DFT results

compound	symmetry	case	experiment	method	remark	net moment [μB/atom]
Fe6PtNi	P4/mmm	-1.5% uniaxial strain along [110]	-	DFT-PBEsol	-	2.10
ZrMn2 Laves phase	-	+0.75% uniaxial strain along [11-20]	-	DFT-PBEsol	-	0.32
L10 FePd	P4/mmm	-	FePd (alloy, Fm-3m): saturation moment per atom 1.685 μB (magnetic induction)	DFT-PBE	-	1.67
CrCo2Ge	Fm-3m, #225	at 8 GPa	-	DFT-r2SCAN	-	1.00
Mg7Ti	P-6m2, #187	+0.75% biaxial strain in the (0001) plane	-	DFT-PBE	-	0.18
WVO4	Cmmm	-	-	WC	-	0.31
chromium nitride (CrN)	I4/mmm, #139	+2.4% biaxial strain in the (001) plane, other dimensions held	-	PW91	-	0.00
IrRuCl6	-	two-dimensional crystal, +1% uniaxial strain along a shortest lattice vector	-	DFT-PBEsol	-	0.12
Fe2AsBr	P-6m2, #187	at 15 GPa	-	DFT-PBE	-	0.66
PdRuCo8	P2/m	-3% biaxial strain in the (010) plane	-	DFT-PBEsol	-	1.24
Li2CrO3	Cc, #9	-	-	DFT-PBEsol	-	0.33
cubic cobalt(II,III) oxide	-	-2.25% biaxial strain in the (111) plane	-	PBE+U	not the ground state	0.86
Y3Fe3Ga8	Immm	-	-	DFT-PBE	-	0.00
WReSe2Te2	P-6m2	-	-	LDA (VWN)	-	0.00
RuMnCoSi	F-43m, #216	-	RuMnCoSi (alloy, Fm-3m): saturation moment per atom 0.98 μB (3 K, vibrating sample magnetometry)	vdW-DF-cx	-	1.00
Ga2MnSi	Fm-3m, #225	-	-	DFT-PBEsol	not the ground state	0.83
Pb2ZrRuO6	P4/mmm	-	-	AM05	-	0.16
Co2Pd2Mn	R3m	-	-	DFT-PBEsol	-	1.51
HfV	P-6m2, #187	at 5 GPa	-	DFT-PBEsol	-	0.51
Rb2MnTe2	Ibam	-	-	rVV10	-	1.00
Ba2FeSnO6	P4/mmm, #123	-0.75% uniaxial strain along [001]	-	DFT-PBE	-	0.37
Fe3Mn6GeSi2	P-3m1, #164	-2.25% biaxial strain in the (0001) plane	-	LAK	-	1.91
Fe4Co3Pd	P4/mmm, #123	P4/mmm order with 50% unlike pairs	-	DFT-PBEsol	-	2.03
TlS2VO8	P-1	-	-	PBE+U	-	0.17
NiO	-	sheet	-	DFT-PBE	-	0.57
Co3NiCu3Zn	P-6m2	-	-	LAK	-	0.78
Co4AlGe	P-6m2	-	-	DFT-PBE	-	0.50
BiCo7O12	Im-3, #204	-	-	PBE+U	-	0.10
BeCe2As2Te	P-6m2	at 1.5 GPa	-	DFT-PBEsol	-	0.33
MnFe3	R-3m	-	-	DFT-PBEsol	-	1.77
Zr3VO8	Pm-3m, #221	at 2 GPa	-	DFT-r2SCAN	-	0.08
VReS4	P-3m1, #164	+1.5% biaxial strain in the (0001) plane, other dimensions held	-	DFT (LDA)	-	0.00